Simulation summary

Task: estimate the GGA-PBE result for Fe₂TiSc₂Ge₃ (#63).
Answer: cell parameter a 3.996 angstrom, cell parameter along the b axis 10.06 angstrom and lattice constant c 12.79 angstrom

Task: estimate the rev-vdW-DF2 result for WNbTe₄ (#187).
Answer: cell parameter a 3.601 angstrom, lattice constant c 13.89 angstrom, ρ_calc 8.382 g/cm³, nearest-neighbor distance averaged over all atoms 2.770 angstrom, minimum first-shell distance around Te 2.748 angstrom and longest Te bond length in the first coordination shell 2.793 angstrom

Task: estimate the GGA-PBE result for MnP-type NiSi (Pnma) (+2.4% biaxial strain in the (001) plane).
Answer: cell parameter a 5.314 angstrom, cell parameter along the b axis 3.431 angstrom, lattice constant c 5.485 angstrom, ρ_calc 5.764 g/cm³, nearest-neighbor distance averaged over all atoms 2.306 angstrom and minimum first-shell distance around Ni 2.306 angstrom
Measurements on NiSi (Pnma) find a = 5.15, b = 3.35, c = 5.6 Å (powder, X-ray diffraction, on the paper's own axes). Measurements on unstrained NiSi (B31 (MnP type), Pnma) find a density of 5.86 g/cm³.

Task: estimate the GGA-PBEsol result for WGeSi (Cm) (+1.2% uniaxial strain along [100]).
Answer: cell parameter a 12.36 angstrom, cell parameter along the b axis 4.601 angstrom, lattice constant c 4.610 angstrom, ρ_calc 11.03 g/cm³, nearest-neighbor distance averaged over all atoms 2.626 angstrom and minimum first-shell distance around Ge 2.632 angstrom

Task: estimate the GGA-PBE result for Ga₅CoTi (#123) (-2% uniaxial strain along [001]).
Answer: cell parameter a 4.106 angstrom, lattice constant c 6.374 angstrom, ρ_calc 7.037 g/cm³, nearest-neighbor distance averaged over all atoms 2.533 angstrom, minimum first-shell distance around Ga 2.431 angstrom and longest Ga bond length in the first coordination shell 2.903 angstrom

Q: What does GGA-PBEsol give for Ba2HfSnSe6 (P4/mmm) (at 2.5 GPa)?
A: The cell parameter a is 7.305 angstrom, the lattice constant c is 5.144 angstrom, the ρ_calc is 6.326 g/cm³, the nearest-neighbor distance averaged over all atoms is 2.778 angstrom and the Ba-site bond length averaged over the 12 nearest neighbours is 3.647 angstrom.

Task: estimate the GGA-PBE result for ordered Hf₀.₅Zr₀.₅O₂ (#11) (-1.5% biaxial strain in the (010) plane).
Answer: cell parameter a 5.175 angstrom, cell parameter along the b axis 3.650 angstrom, lattice constant c 7.101 angstrom, ρ_calc 8.262 g/cm³, nearest-neighbor distance averaged over all atoms 2.068 angstrom and minimum first-shell distance around Hf 2.054 angstrom

Task: estimate the GGA-PBEsol result for Ga3AlP2As2 (P3m1).
Answer: cell parameter a 3.917 angstrom, lattice constant c 12.91 angstrom, ρ_calc 4.338 g/cm³ and nearest-neighbor distance averaged over all atoms 2.385 angstrom